How well do first-principles methods describe shimazakiite-4O (Ca2B2O5)?

### Volume
| source | value | notes |
|---|---|---|
| r2SCAN meta-GGA | 12 Å³/atom | calculated |
| measured | 12.08 Å³/atom | diffraction |